Benchmark for Fe2Mo2O7(SeO3)2·H2O (C2/c)

Volume: calculated: r²SCAN+U 12.38 Å³/atom | measured: 12.29 Å³/atom (293 K, diffraction)
Density: calculated: r²SCAN+U 4.19 g/cm³ | measured: 4.223 g/cm³ (calculated from cell, X-ray diffraction)